Calculated properties

Compound & Symmetry & System & Method & Remark & Average volume per atom [Å³ per atom] & measured \\
\hline
H3 I1 O1 & #160 & - & LDA & doubtful: it relaxed to a cell whose proportions differ from the given one's by over 8% & 14.7 & - \\
Ge1 Ni1 O6 Pt1 & #8 & - & LDA+U & - & 10.4 & - \\
Ga2 In1 S2 & #160 & - & PET-OMat-S (machine-learned potential) & - & 22.1 & - \\
Sn2ZrSe6 & R-3 & - & vdW-DF2 & - & 29.7 & - \\
Ce1 Fe1 Ge3 & #107 & uniaxial [001] strain of +1% & HSE06 & - & 17.6 & - \\
Ge3Se4O2 & P1 & +1.2% biaxial strain in the (010) plane & r2SCAN & - & 23.6 & - \\
C1 N3 Nb3 Ti1 & #221 & - & PBEsol & - & 10.4 & - \\
wurtzite BeSe & P63mc & +1.5% biaxial strain in the (11-20) plane & r2SCAN & - & 17.7 & - \\
Ta2Nb2Pt & Cm & - & LDA & - & 16.7 & - \\
ordered PtSe1.2Te0.8 & #156 & at 1.5 GPa & rVV10 & - & 22.9 & - \\
Be1 Cd3 S2 Se2 & #160 & (10-10) biaxial strain, ε = +1% & PET-MAD-S 1.6 (machine-learned potential) & - & 24.3 & - \\
LaPt3Al2 & P6/mmm & - & r²SCAN+SOC & - & 18.1 & - \\
Ag1 Pd1 Zr4 & #123 & - & PET-OMat-S (machine-learned potential) & - & 20.9 & - \\
Se6 Te1 Zn7 & #160 & - & MACE-MPA-0 (machine-learned potential) & - & 24.6 & - \\
Co1 Si2 Zr2 & #12 & uniaxial [010] strain of -0.8% & PET-MAD-S 1.6 (machine-learned potential) & - & 15.9 & - \\
Co1 Pd3 & #123 & (001) biaxial strain, ε = +1% & MEAM (force field) & - & 13.9 & - \\
Be2 N2 Sr1 & #140 & - & mBEEF & - & 12.0 & volume 11.93 Å³/atom (diffraction) \\
LiPd2Si & Fm-3m & - & r2SCAN & - & 12.9 & - \\
Al2 Ga1 N3 & #139 & (001) biaxial strain, ε = -0.8% & LDA & - & 8.4 & - \\
Cu6 S3 Se1 Tl2 & #8 & - & PBEsol & - & 17.6 & - \\
anhydrite (anhydrous calcium sulfate) & - & uniaxial [100] strain of -0.8% & PET-OMat-S (machine-learned potential) & - & 13.2 & unstrained CaSO4 (Cmcm): volume 12.73 Å³/atom (diffraction) \\
Al3 Nb1 V2 & #12 & - & HSE06 & - & 14.9 & - \\
HfNbC2 & P-6m2 & - & rMS-RPBEl & - & 13.9 & - \\
N3 V1 Zn2 & #36 & - & r2SCAN & - & 11.5 & - \\
Ag1 Li1 Mg1 Te2 & #119 & - & PBEsol & - & 26.8 & - \\
α-elemental tin & #227 & - & PBEsol & - & 34.8 & volume 34.19 Å³/atom (diffraction) \\
Ag2 Cl6 In1 Na1 & #146 & - & r2SCAN & - & 24.3 & - \\
Ag4 Sb2 Sr1 & #166 & - & PBEsol & - & 22.5 & volume 23.19 Å³/atom (295 K, diffraction) \\
antiferrodistortive strontium titanium oxide & - & - & HSE06 & - & 11.8 & volume 11.84 Å³/atom (diffraction) \\
In3AlNAs3 & Cm & - & LDA & - & 22.6 & - \\
Co2 Pt1 Ti1 & #123 & (001) biaxial strain, ε = -2.25% & mBEEF & doubtful & 12.5 & - \\
beta-erbium dihydride & - & (110) biaxial strain, ε = +1% & SevenNet-0 (machine-learned potential) & - & 11.4 & unstrained ErH2 (Fm-3m): volume 11.20 Å³/atom (diffraction) \\